Simulation summary

crystal	symmetry	system	functional	remark	bulk modulus B_0 [GPa]	experimental value
IrPt2NiSi4	Pm, monoclinic	-	PET-OMat-S (machine-learned potential)	-	184	-
IrPtNi2Si4	Pm, monoclinic	-	MACE-MPA-0 (machine-learned potential)	-	179	-
Y4Pd4GaBi	P4/m, tetragonal	-	PET-OMAD-S (machine-learned potential)	-	87	-
PdPtTe2	P-3m1, trigonal	-	DFT-PBEsol	-	125	-
Fe2CoNi	P-6m2, hexagonal	-	EAM (force field)	-	146	-
CoFe	Pm-3m	-	DFT-PBEsol	-	217	bulk modulus 188 GPa (300 K)
In2GaPAs2	Imm2, orthorhombic	-	DFT-PBE	-	55	-
chalcopyrite AgAlS2	I-42d	-	DFT-PBEsol	-	75	-
InS	Fm-3m, cubic	fixed InSe cell	MACE-MPA-0 (machine-learned potential)	-	41	-
TaTi3C4	P-43m, cubic	-	GFN1-xTB (tight binding)	-	186	-
Al2TaNbO8	C2, monoclinic	-	MACE-MPA-0 (machine-learned potential)	doubtful	196	-
LiCoGa2	Fm-3m	-	DFT-r2SCAN	-	122	-
ordered MoSe1.5Te0.5	P-3m1, trigonal	-	SevenNet-0+D3(BJ) (machine-learned potential)	-	59	-
In4GaScN6	Cm, monoclinic	-	GFN1-xTB (tight binding)	-	79	-
ordered Ta0.5Nb0.5N	P3m1, trigonal	-	MACE-MPA-0 (machine-learned potential)	-	227	-
Nb4Co7Ge6	Im-3m, cubic	-	SevenNet-0 (machine-learned potential)	-	199	-